First-principles data

We ran r2SCAN meta-GGA on MnGa4 (Im-3m) and found that its average DOS within approximately ±0.4 eV of the Fermi level is 0.244 states/eV per atom and its maximum spin magnetic moment on a single atom is 1.976 Bohr magnetons. In experiments on MnGa4 (Im-3m), the ordered moment is 0.8 μB (for Mn, at 1.5 K, by neutron powder diffraction, on a polycrystal).

We ran PET-OMat-S (machine-learned potential) on In$_{4}$NPAs$_{2}$ (#82) and found that its volume per atom is 25 Å3/atom.

When BaCdBO3F (P-6) is calculated with DFT-LDA, the computed band gap E$_{g}$ is 2.8 eV.

We ran PET-OMAD-S (machine-learned potential) on As$_{2}$GaN$_{3}$ (#156) and found that its E$_{form}$ is 0.4 eV per atom.

We ran r2SCAN meta-GGA on PbSnTeSe (P21/m) and found that its density is 7.145 g/cm³, its mean nearest-neighbor separation is 3.057 angstrom, its cell parameter a is 7.676 angstrom, its length of lattice vector b is 4.439 angstrom, its unit cell dimension c is 7.705 angstrom and its lattice parameter β (conventional cell) is 109.5 degrees.

When MgSm2Y (P4mm, #99) is calculated with DFT (PBEsol) (remark: without LO-TO splitting), the highest phonon wavenumber at q = 0 (without LO–TO splitting) is 206 cm^-1.

We ran DFT (PBEsol) on m-zirconium(IV) oxide (uniaxially strained by -3.6% along [010]) and found that its volume per atom is 12 Å3/atom. Measurements on unstrained ZrO2 (P21/c) find a volume of 11.74 Å³/atom (diffraction).

When ordered In$_{1.5}$Al$_{0.5}$O$_{3}$ (#148) is calculated with DFT (PBEsol), the mean clamped-ion dielectric constant is 4.459 and the directionally averaged long-wavelength refractive index is 2.112.

When the Lu-Zr compound LuZr$_{3}$ (#187) is calculated with PET-OMat-S (machine-learned potential), the lowest zone-center optical phonon frequency (negative if imaginary) is 58.47 cm^-1.

We ran DFT (PBEsol) on TiTaMo2 (Fm-3m) and found that its C$_{44}$ is 37.92 GPa, its VRH Poisson's ratio is 0.395, its v$_{L}$ (polycrystal) is 5.035 km s⁻¹, its shear sound speed (polycrystalline) is 2.100 km s⁻¹ and its Debye temperature from elastic wave velocities is 281.9 K.

When T′-phase lanthanum copper oxide is calculated with PET-MAD-S 1.6 (machine-learned potential) (remark: without LO-TO splitting), the highest phonon wavenumber at q = 0 (without LO–TO splitting) is 485 cm^-1. As measured, La2CuO4 (Cmce) has a highest zone-centre phonon of 684 cm⁻¹ (10 K, infrared reflectance with Kramers-Kronig analysis).

We ran N12 on Sn$_{3}$Pb$_{3}$S$_{4}$Se$_{2}$ (#156) (remark: doubtful: the gap is so narrow that the bands may be inverted) and found that its direction-averaged hole mass m$_{h}$ (harmonic mean) is 0.248 mₑ.

When the magnesium zinc cadmium oxide Mg$_{2}$ZnCd$_{2}$O$_{5}$ (#44) is calculated with HSE06 hybrid DFT, the volume per atom is 13 Å3/atom.

When ordered Sn$_{2.5}$Si$_{0.5}$Pb$_{2}$ (#160) is calculated with PBEsol+D3(BJ), the E$_{form}$ is 0.3 eV per atom.

We ran r2SCAN+SOC on the Ba-Zn-In compound BaZnIn$_{3}$ (#107) and found that its volume per atom is 27 Å3/atom.

We ran DFT-LDA on Cs$_{2}$P$_{2}$SO$_{5}$ (#44) (+2% isotropic strain within the (001) plane) and found that its computed smallest direct gap is 3.939 eV.

We ran r2SCAN meta-GGA on the yttrium iridium silicide Y$_{2}$IrSi (#38) (uniaxially strained by -1% along [001]) and found that its average DOS within approximately ±0.2 eV of the Fermi level is 0.633 states/eV per atom, its average Fermi velocity is 3.404 10⁵ m/s, its strain energy per atom is 0.567 meV atom⁻¹ and its uniaxial stress σ (positive in tension) is -0.673 GPa.

When the Zr-Ag-Al compound Zr$_{2}$AgAl (#123) (uniaxially strained by +1.5% along [110]) is calculated with DFT (PBEsol) (remark: doubtful: the average over energy may be far from the value at the Fermi level itself, and can even change the other way), the average DOS within approximately ±0.2 eV of the Fermi level is 0.790 states/eV per atom.

When Ta3PdZn2 (P4/mmm) is calculated with r2SCAN-L, the average DOS within approximately ±0.2 eV of the Fermi level is 0.574 states/eV per atom.

We ran GFN1-xTB (tight binding) on ordered Sn$_{0.125}$Si$_{0.875}$C (#115) and found that its electron effective mass is 0.45 mₑ.

When Rb$_{3}$BAs$_{2}$ (#15) ([001], [010] shear strain component = +5.4%) is calculated with DFT (PBEsol) (remark: without LO-TO splitting), the highest phonon wavenumber at q = 0 (without LO–TO splitting) is 973 cm^-1.

We ran DFT (PBEsol) on SnSi$_{5}$C$_{6}$ (#157) and found that its volume per atom is 11 Å3/atom.

When Cd2ZnSeTe2 (I-4m2) is calculated with mTASK, the computed band gap E$_{g}$ is 2.0 eV.

When the rubidium potassium rhenium oxide RbK2ReO4 (I-4, tetragonal) (under 10 GPa) is calculated with DFT (PBEsol), the lowest zone-center optical phonon frequency (negative if imaginary) is 102.2 cm^-1, the mean clamped-ion dielectric constant is 3.578, the directionally averaged long-wavelength refractive index is 1.891 and the birefringence n$_{∥}$ − n$_{⊥}$ relative to the optic axis is -0.137.

When the strontium lanthanum iron carbide Sr$_{3}$LaFe$_{4}$C$_{4}$ (#107) is calculated with r2SCAN meta-GGA (remark: without LO-TO splitting), the highest phonon wavenumber at q = 0 (without LO–TO splitting) is 628 cm^-1.

When the tin bismuth selenide Sn$_{3}$Bi$_{2}$Se$_{6}$ (#162) is calculated with HSEsol+SOC, the computed band gap E$_{g}$ is 0.0 eV.

We ran vdW-DF3-opt1 on the Hf-Rh-Pt-Al compound HfRhPtAl (#119) and found that its E$_{form}$ is -1.0 eV per atom.

We ran DFT (PBEsol) on the strontium copper germanide SrCuGe$_{3}$ (#107) and found that its average DOS within approximately ±0.2 eV of the Fermi level is 0.236 states/eV per atom, its Drude ħω_p (rms average over x, y and z) is 5.243 eV, its in-plane Drude plasma frequency is 6.207 eV, its ω$_{p}$ ∥ c is 2.324 eV, its (ρλ)_avg over directions is 18.42 10⁻¹⁶ Ω m² and its ρ$_{0λ}$ within the basal plane is 13.58 10⁻¹⁶ Ω m².

When RhLiRbCsBr$_{6}$ (#156) (+3% isotropic strain within the (11$\bar{2}$0) plane) is calculated with DFT (PBEsol), the lowest zone-center optical phonon frequency (negative if imaginary) is 29.52 cm^-1, the mean clamped-ion dielectric constant is 3.609 and the directionally averaged long-wavelength refractive index is 1.900.

We ran LC-ωPBE on AlGaBAs$_{3}$ (#156) (-1.5% isotropic strain within the (0001) plane) and found that its computed smallest direct gap is 6.037 eV.

We ran AM05 on HfK$_{2}$Cl$_{4}$Br$_{2}$ (#87) and found that its computed band gap E$_{g}$ is 3.8 eV.

We ran DFT-LDA on Cu2CdSnTe4 (I-42m) (+1.6% uniaxial strain along [001]) and found that its volume per atom is 28 Å3/atom.